Calculated properties

According to PBEsol, tungsten triselenide [P6/mmm, #191] has an elastic constant C33 of 163.4 GPa and an elastic constant C44 of 13.53 GPa. According to r²SCAN+D3(BJ), Al4B4N7Sb [Pmm2] has a density of 2.964 g/cm³, a mean distance to the nearest neighbour of 1.622 Å, a lattice constant a of 2.903 Å, a lattice constant b of 13.58 Å, a lattice constant c of 5.272 Å and a mean distance from the Sb site to its 3 nearest neighbours of 1.999 Å. According to r²SCAN+D3(BJ), HfSnS4 [P-3m1] (+1.6% uniaxial strain along [11-20]) has a mean electron effective mass of 0.48 m_e. At the LDA level, lead metastannate [P4mm, #99] (at the lattice parameters of PbTiO<sub>3</sub>) shows a lowest optical phonon at the zone centre (negative if imaginary) of 41.68 cm⁻¹, a mean electronic relative permittivity of 5.836, a long-wavelength refractive index (mean over directions) of 2.416 and a birefringence (extraordinary less ordinary index) of -0.069. According to PBEsol, CaMg<sub>4</sub>Ta [P-6m2, #187] (remark: doubtful: it includes the strain energy of another functional's geometry) has a formation energy of 0.30 eV/atom. At the PBEsol level, Ba2RuTaO6 [Fm-3m] (+3% uniaxial strain along [001], other dimensions held) shows a density of states within about 0.2 eV of the Fermi level of 0.357 states/eV per atom, a spin polarisation near the Fermi level of -78.16 %, a largest spin moment on one atom of 0.739 μB, an energy relative to the unstrained cell of 10.76 meV/atom and a uniaxial stress, positive in tension of 8.878 GPa. At the PBE level, RuBN<sub>2</sub> [P-6m2, #187] (remark: doubtful: it includes the strain energy of another functional's geometry) shows a formation energy of 0.72 eV/atom. At the AM05 level, Sr2RuSnO6 [No. 123] shows a calculated band gap of 0.00 eV. At the RPBE level, ZrSiC<sub>2</sub> [Pm, #6] (remark: doubtful: it includes the strain energy of another functional's geometry) shows a formation energy of -0.25 eV/atom. At the CHGNet 0.3.0 (machine-learned potential) level, V<sub>4</sub>AlC<sub>3</sub> MAX phase (under biaxial strain of +4.5% in the (0001) plane, other dimensions fixed) shows an energy relative to the unstrained cell of 54.13 meV/atom and a mean in-plane stress, positive in tension of 17.07 GPa. At the PBEsol level, a nanosheet of ordered GaTe<sub>0.25</sub>Se<sub>0.25</sub>S<sub>0.5</sub> (both in-plane lattice constants changed by +4%) (remark: doubtful) shows an electron affinity of 4.78 eV. At the r2SCAN level, Heusler YAu<sub>2</sub>In [Fm-3m, #225] shows a volume of 21.0 Å³/atom. In the lab, it shows a volume of 20.58 Å³/atom (diffraction). At the LDA level, GeSiN2O [Cm] (+1.5% biaxial strain in the (001) plane) shows a longest distance from Si to its first shell of neighbours of 1.745 Å and a strain normal to the (001) plane of -0.445 %. At the PBE level, Ta<sub>3</sub>Nb<sub>2</sub>VN<sub>6</sub> [Pm, #6] (ε<sub>biax</sub> = -3% in the (100) plane) shows a longest distance from Nb to its first shell of neighbours of 2.334 Å and a strain normal to the (100) plane of 1.926 %. According to PBE, Cs<sub>6</sub>OBr<sub>4</sub> [R-3c, #167] has a lattice constant a of 14.01 Å, a lattice constant c of 17.62 Å, a density of 3.772 g/cm³, a mean distance to the nearest neighbour of 3.196 Å, a shortest distance from Cs to its first shell of neighbours of 2.904 Å and a longest distance from Cs to its first shell of neighbours of 2.904 Å. At the PBE level, ordered Ba<sub>0.5</sub>Ca<sub>0.5</sub>ZrO<sub>3</sub> [Cmmm, #65] shows a calculated band gap of 3.19 eV.